Simulation summary

Within DFT (PBEsol), ordered Ta₀.₅Nb₀.₅Mo₂P₃ (space group Cm) (-4.5% biaxial strain in the (100) plane, other dimensions held) (remark: doubtful: the average over energy may be far from the value at the Fermi level itself, and can even change the other way) is found to have an electronic density of states near the Fermi level (within about 0.4 eV) of 0.385 states/eV per atom.

TiW₂NbO₈ (space group Cmm2) was studied in LAK, where its electronic density of states near the Fermi level (within about 0.4 eV) equals 0.327 states/eV per atom.

Within DFT (PBE), Pt₇Si₄ (space group P6̄m2) is found to have an electronic density of states near the Fermi level (within about 0.4 eV) of 0.398 states/eV per atom.

Within PW91, CoPt2Ni3Si6 (space group P4mm) (+1% biaxial strain in the (001) plane, other dimensions held) is found to have an electronic density of states near the Fermi level (within about 0.4 eV) of 0.281 states/eV per atom.

MnNi (space group Amm2) was studied in DFT (r2SCAN) (remark: doubtful: the average over energy may be far from the value at the Fermi level itself, and can even change the other way), where its electronic density of states near the Fermi level (within about 0.4 eV) equals 0.880 states/eV per atom.

Within DFT-LDA, La5Sb3 (space group P63/mcm) (remark: doubtful) is found to have an electronic density of states near the Fermi level (within about 0.4 eV) of 0.976 states/eV per atom.

AsAl3B2N6 (space group P3m1) was studied in vdW-DF-cx (remark: doubtful), where its electronic density of states near the Fermi level (within about 0.4 eV) equals 0.240 states/eV per atom.

Within PBE+D3(BJ), ordered Ta₀.₇₅Nb₀.₂₅S₂ (space group Imm2) (remark: doubtful) is found to have an electronic density of states near the Fermi level (within about 0.4 eV) of 0.625 states/eV per atom.

Zr3Ti2Si3 (space group P63/mcm) was studied in DFT (PBEsol), where its electronic density of states near the Fermi level (within about 0.4 eV) equals 0.587 states/eV per atom.

Fe₂CoNi₃B₆ (space group Amm2) (-2.25% biaxial strain in the (010) plane, other dimensions held) was studied in revTPSS, where its electronic density of states near the Fermi level (within about 0.4 eV) equals 0.419 states/eV per atom, its spin polarization P close to the Fermi level equals -7.96 % and its maximum local spin moment equals 1.131 μB.

In₂Al₄N₃Sb₃ (space group P3m1) (at 6 GPa) was studied in r²SCAN+rVV10, where its electronic density of states near the Fermi level (within about 0.4 eV) equals 0.245 states/eV per atom.

Within DFT (PBEsol), TiVO₄ (space group P4̄2₁m) is found to have an electronic density of states near the Fermi level (within about 0.4 eV) of 0.393 states/eV per atom, a spin polarization P close to the Fermi level of 83.79 % and a maximum local spin moment of 0.918 μB.

Within AM05, ordered NiGe₀.₂₅Si₀.₇₅ (space group Cmc2₁) is found to have an electronic density of states near the Fermi level (within about 0.4 eV) of 0.271 states/eV per atom.

Within DFT (PBEsol), Rh₂Al₅ (space group P6₃/mmc) (+1.5% biaxial strain in the (10-10) plane) is found to have an electronic density of states near the Fermi level (within about 0.4 eV) of 0.179 states/eV per atom, a strain energy Es of 5.712 meV per atom and a mean in-plane normal stress in the tension-positive convention of 4.018 GPa.

Within rev-vdW-DF2, TaNb₅As₂P₄ (space group Imm2) is found to have an electronic density of states near the Fermi level (within about 0.4 eV) of 0.274 states/eV per atom.

Within vdW-DF-C09, Fe₃Co₄PtNi₄ (space group Pmm2) is found to have an electronic density of states near the Fermi level (within about 0.4 eV) of 0.914 states/eV per atom, a spin polarization P close to the Fermi level of -38.45 % and a maximum local spin moment of 2.707 μB.

Ce₂SnS₅ (space group Pbam) (+1% biaxial strain in the (100) plane) was studied in DFT (PBE) (remark: doubtful), where its electronic density of states near the Fermi level (within about 0.4 eV) equals 1.126 states/eV per atom and its spin polarization P close to the Fermi level equals 72.51 %.

312 MAX phase Ti₃C₂Ge (-3% uniaxial strain along [1-100]) was studied in DFT (r2SCAN), where its electronic density of states near the Fermi level (within about 0.4 eV) equals 0.300 states/eV per atom.

W₃N₈ (space group Cmmm) (+1% biaxial strain in the (100) plane) was studied in DFT-LDA, where its electronic density of states near the Fermi level (within about 0.4 eV) equals 0.792 states/eV per atom.

Ru6CoNiSi4 (space group Pm) was studied in DFT (r2SCAN), where its electronic density of states near the Fermi level (within about 0.4 eV) equals 0.828 states/eV per atom.

Ta₃Se₂ (space group Aem2) (on the lattice of Ta3S2) was studied in DFT (PBE), where its electronic density of states near the Fermi level (within about 0.4 eV) equals 0.183 states/eV per atom.

ordered Cd₁.₅Mg₀.₅SnO₃ (space group P4mm) was studied in DFT-LDA, where its electronic density of states near the Fermi level (within about 0.4 eV) equals 0.071 states/eV per atom.

In experiments on NiCr2O4 (Fddd), the ordered moment is 1.83 μB (for Ni, 2 K, neutron powder diffraction). Within BLYP, NiCr2O4 (space group Fd-3m) is found to have an electronic density of states near the Fermi level (within about 0.4 eV) of 0.487 states/eV per atom, a spin polarization P close to the Fermi level of 98.35 % and a maximum local spin moment of 2.630 μB.

NbSi₇C₈ (space group P3m1) was studied in DFT-LDA, where its electronic density of states near the Fermi level (within about 0.4 eV) equals 0.127 states/eV per atom.